First-principles data

Sc2AlN3 [#71] (under uniaxial strain of +2.4% in the [010] direction) was studied in DFT-HSE06, where its volume per atom equals 11 Å³/atom.

ordered Ge0.75Si0.25 [#115] was studied in DFT-r2SCAN, where its volume per atom equals 22 Å³/atom.

PdSn2 [#225] was studied in PET-OMAD-S (machine-learned potential), where its volume per atom equals 22 Å³/atom. When PdSn2 (I41/acd) is measured, the volume is 21.37 Å³/atom (diffraction).

Within DFT-HSE06, ordered Ga0.75Al0.25As0.25Sb0.75 [#25] is found to have a volume per atom of 27 Å³/atom.

Within vdW-DF3-opt1, RbHS [#11] is found to have a volume per atom of 25 Å³/atom.

Ti6AlSi [#187] was studied in DFT-PBEsol, where its volume per atom equals 16 Å³/atom.

Within SevenNet-l3i5 (machine-learned potential), CaZn7O8 [P3m1] is found to have a volume per atom of 13 Å³/atom.

Rb2Ca2SbBi [#99] (under uniaxial strain of -1.5% in the [100] direction) was studied in SevenNet-0 (machine-learned potential), where its volume per atom equals 43 Å³/atom.